| Formula | Space group | Case | experiment | Method | Volume [Å³ per atom] |
|---|---|---|---|---|---|
| WN (tungsten mononitride) | P6_3/mmc, no. 194 | - | WN (P-6m2): volume 10.23 Å³/atom (diffraction) | GGA-PBE | 10.2 |
| AlGaO6Sc2 | Cm, no. 8 | uniaxial strain ε = -3% along [010] | - | MACE-MPA-0 (machine-learned potential) | 11.1 |
| BiCsO3 | Pm-3m, no. 221 | uniaxial strain ε = -1.6% along [001] | - | LDA | 16.2 |
| GeHf5N8 | I-4 | -2% biaxial strain in the (001) plane | - | PET-OMat-S (machine-learned potential) | 14.7 |
| As2In7Sb5 | R3m, no. 160 | - | - | GGA-PBE | 34.5 |
| Ag12AuIn3 | Pmmm, no. 47 | - | - | PET-OMAD-S (machine-learned potential) | 17.4 |
| GaInN3Y | C2/m, no. 12 | - | - | GGA-PBE | 12.9 |
| C3TaZr2 | P-3m1, no. 164 | - | - | LDA | 11.8 |
| CdZn5S3Se3 | Cm | +1.5% biaxial strain in the (100) plane | - | PET-OMat-S (machine-learned potential) | 23.3 |
| AlAs2Ga2Sb | Imm2, no. 44 | uniaxial strain ε = -2.25% along [100] | - | r²SCAN | 24.5 |
| willemite-II silicon nitride | I-43d, no. 220 | - | Si3N4 (P63/m): volume 10.40 Å³/atom (295 K, diffraction) | GGA-PBEsol | 9.6 |
| MnGe | P213 | - | - | SevenNet-l3i5 (machine-learned potential) | 13.5 |